DFT results

- SrY₂S₃ (P3̄m1, No. 164), selenium dopant on a sulfur site (Se_{S}) (next to 6 Y), 1 out of 12: HSE06 ΔE_sub 0.5 eV
- AgMnSe₂ (R3m, No. 160), (112̄0) slab, 5.5 Å thick: PBEsol (remark: not the ground state) WF 4.8 eV
- β-PtO₂ (Pnnm, No. 58): HSE12 calculated Eg 2.5 eV; vs measured: PtO2 (P-3m1): band gap = 1.3 eV (film, optical)
- PtSn₄ (P4/nbm, No. 125), (100) slab, 9.7 Å thick: BEEF-vdW electronic DOS in a window of about ±0.2 eV centered on the Fermi energy 0.410 states/eV per atom
- LaGa₂Al₄ (Cmmm, No. 65), (100) slab, 6.3 Å thick: r2SCAN (remark: doubtful) electronic DOS in a window of about ±0.2 eV centered on the Fermi energy 0.480 states/eV per atom
- TaMo₃Se₈ (Pm, No. 6), two-dimensional structure, 1 layer thick: HSE06 calculated Eg 0.0 eV
- Pd4CuIn (C2/m): PBEsol (remark: without LO-TO splitting) highest phonon wavenumber at q = 0 (without LO–TO splitting) 216 1/cm
- trigonal LiNbO₃, zinc dopant on a niobium site (Zn_{Nb}), 1 out of 8: r2SCAN net μ_spin per cell 3 μB, max. atomic spin moment ms 0.708 μB
- Li₂ZrO₃ (Cmmm, No. 65), (100) slab, 4.2 Å thick: HSEsol electron affinity 1.1 eV
- Ni₆In₂SnSb (P6̄m2, No. 187): r2SCAN length of lattice vector a 4.156 angstrom, c-axis lattice parameter 10.28 angstrom, D_calc 8.878 g/cm³, nearest-neighbor distance averaged over all atoms 2.475 angstrom, shortest nearest-neighbor distance 2.399 angstrom
- Fe3Pt (Pm-3n), neutral Fe vacancy, 32-atom cell: r2SCAN electronic DOS in a window of about ±0.4 eV centered on the Fermi energy 0.511 states/eV per atom, spin polarisation in the vicinity of the Fermi level -48.73 %, net μ_spin per cell 71.57 μB, max. atomic spin moment ms 3.231 μB
- Sc₂Pd₂Ga (Immm, No. 71), (100) slab, 8.5 Å thick: vdW-DF3-opt1 (remark: doubtful: it includes the strain energy of another functional's geometry) surface energy 1.6 J/m^2
- Sc₇SnO₁₂ (P1, No. 1), mid pair: HSE06 d_min(Sn–Sn) 3.816 angstrom
- Mg₂Cd₃Se₂Te₃ (I4̄m2, No. 119), (100) slab, 4.5 Å thick: WC VBM depth below vacuum 5.7 eV
- Hf₂Cu₂SnSiAs₂ (P4̄m2, No. 115): SevenNet-0 (machine-learned potential) volume per atom 17 A^3/atom
- Ti₂InN (R3m, No. 160), oxygen dopant on a nitrogen site (O_{N}), 1 out of 7: BEEF-vdW (remark: doubtful: it includes the strain energy of another functional's geometry) ΔE_sub -1.2 eV